DFT results

CsErS4Si (P212121) by r2SCAN and r2SCAN+rVV10 => ion-clamped dielectric constant 4.33, vibrational part of the static dielectric constant 4.67, index of refraction 2.08, optical birefringence 0.206, sub-bandgap reflectance 0.123, electronic polarizability αe 22.9 Å³ per formula unit
Ba4CaTi5O15 (P4/mmm) by DFT-r2SCAN (remark: has imaginary modes) => ion-clamped dielectric constant 5.95, index of refraction 2.44, optical birefringence 0.003, sub-bandgap reflectance 0.175, electronic polarizability αe 46.4 Å³ per formula unit, highest LO frequency of the IR-active modes 872 1/cm
InLaS3 (Pnma) by DFT-HSE06 => ion-clamped dielectric constant 7.56, index of refraction 2.75, optical birefringence 0.053, sub-bandgap reflectance 0.218, electronic polarizability αe 18.2 Å³ per formula unit
InSe (C2/m) by r2SCAN and r2SCAN+rVV10 => ion-clamped dielectric constant 7.75, vibrational part of the static dielectric constant 5.52, index of refraction 2.78, optical birefringence 0.469, sub-bandgap reflectance 0.222, electronic polarizability αe 9.83 Å³ per formula unit [experiment: InSe (R3m): electronic permittivity 7.4 (in the basal plane)]
collinsite (Ca2Mg(PO4)2·2H2O) by DFT-HSE06 => ion-clamped dielectric constant 2.65, index of refraction 1.63, optical birefringence 0.041, sub-bandgap reflectance 0.057, electronic polarizability αe 15.7 Å³ per formula unit [experiment: refractive index 1.632 (collinsite, single crystal, at 589 nm, least principal value, may contain some Fe)]
spinel CdLu2Se4 by DFT-HSE06 => ion-clamped dielectric constant 6.19, index of refraction 2.49, optical birefringence 0.000, sub-bandgap reflectance 0.182, electronic polarizability αe 28.8 Å³ per formula unit
RbNbO(SO4)2 (Pnma) by DFT-HSE06 => ion-clamped dielectric constant 2.59, index of refraction 1.61, optical birefringence 0.121, sub-bandgap reflectance 0.054, electronic polarizability αe 16.3 Å³ per formula unit
Ba2F6Ni (I4/mmm) by r2SCAN+U and HSE06 => ion-clamped dielectric constant 2.48, vibrational part of the static dielectric constant 9.58, index of refraction 1.58, optical birefringence 0.013, sub-bandgap reflectance 0.050, electronic polarizability αe 10.6 Å³ per formula unit
AlNOZn (Pmc21) by DFT-r2SCAN => ion-clamped dielectric constant 4.17, vibrational part of the static dielectric constant 4.84, index of refraction 2.04, optical birefringence 0.077, sub-bandgap reflectance 0.117, electronic polarizability αe 5.41 Å³ per formula unit
Ag2In2SiSe6 (Cc) by r2SCAN and r2SCAN+rVV10 => ion-clamped dielectric constant 7.28, vibrational part of the static dielectric constant 3.81, index of refraction 2.70, optical birefringence 0.107, sub-bandgap reflectance 0.211, electronic polarizability αe 45.6 Å³ per formula unit
Au6Cs4S5 (P31m) by DFT-HSE06 => ion-clamped dielectric constant 4.19, index of refraction 2.05, optical birefringence 0.214, sub-bandgap reflectance 0.118, electronic polarizability αe 58.1 Å³ per formula unit
AsBi3O7 (R3m) by DFT-r2SCAN => ion-clamped dielectric constant 4.96, vibrational part of the static dielectric constant 20.5, index of refraction 2.23, optical birefringence 0.113, sub-bandgap reflectance 0.145, electronic polarizability αe 23.2 Å³ per formula unit
As6BiK3Se12 (P-3) by DFT-HSE06 => ion-clamped dielectric constant 7.19, index of refraction 2.68, optical birefringence 0.611, sub-bandgap reflectance 0.209, electronic polarizability αe 101 Å³ per formula unit
CdO6Sr2U (P21/c) by DFT-HSE06 => ion-clamped dielectric constant 3.90, index of refraction 1.98, optical birefringence 0.021, sub-bandgap reflectance 0.108, electronic polarizability αe 17.6 Å³ per formula unit
Ba2S5Te2 (P-1) by DFT-HSE06 => ion-clamped dielectric constant 7.00, index of refraction 2.65, optical birefringence 1.235, sub-bandgap reflectance 0.204, electronic polarizability αe 43.2 Å³ per formula unit
CHgN2 (P21/c) by r2SCAN and r2SCAN+rVV10 => ion-clamped dielectric constant 4.56, vibrational part of the static dielectric constant 6.67, index of refraction 2.14, optical birefringence 0.736, sub-bandgap reflectance 0.131, electronic polarizability αe 7.78 Å³ per formula unit
AgBr2Cs (Cmcm) by r2SCAN and r2SCAN+rVV10 => ion-clamped dielectric constant 3.48, vibrational part of the static dielectric constant 4.23, index of refraction 1.87, optical birefringence 0.038, sub-bandgap reflectance 0.091, electronic polarizability αe 14.3 Å³ per formula unit
As4Ba3Mg2 (C2/m) by DFT-HSE06 => ion-clamped dielectric constant 8.63, index of refraction 2.94, optical birefringence 0.104, sub-bandgap reflectance 0.242, electronic polarizability αe 45.2 Å³ per formula unit
IORb3 (P63/mmc) by r2SCAN and r2SCAN+rVV10 => ion-clamped dielectric constant 3.04, vibrational part of the static dielectric constant 5.36, index of refraction 1.74, optical birefringence 0.015, sub-bandgap reflectance 0.074, electronic polarizability αe 16.5 Å³ per formula unit
BaGeO4Sr (P212121) by DFT-r2SCAN => ion-clamped dielectric constant 3.39, vibrational part of the static dielectric constant 12.3, index of refraction 1.84, optical birefringence 0.037, sub-bandgap reflectance 0.088, electronic polarizability αe 11.6 Å³ per formula unit
MnO8Ta2Zn2 (C2/c) by DFT-HSE06 => ion-clamped dielectric constant 4.19, index of refraction 2.05, optical birefringence 0.063, sub-bandgap reflectance 0.118, electronic polarizability αe 18.4 Å³ per formula unit
Cu2O8Ti3 (C2/m) by DFT-HSE06 => ion-clamped dielectric constant 5.06, index of refraction 2.25, optical birefringence 0.274, sub-bandgap reflectance 0.148, electronic polarizability αe 19.4 Å³ per formula unit
InAl4Sb5 (Imm2) by r2SCAN and r2SCAN+rVV10 => ion-clamped dielectric constant 10.8, vibrational part of the static dielectric constant 1.47, index of refraction 3.29, optical birefringence 0.010, sub-bandgap reflectance 0.285, electronic polarizability αe 55.2 Å³ per formula unit
Ba6Na2Nb2O17P2 (P-3m1) by DFT-HSE06 => ion-clamped dielectric constant 3.40, index of refraction 1.85, optical birefringence 0.018, sub-bandgap reflectance 0.088, electronic polarizability αe 45.4 Å³ per formula unit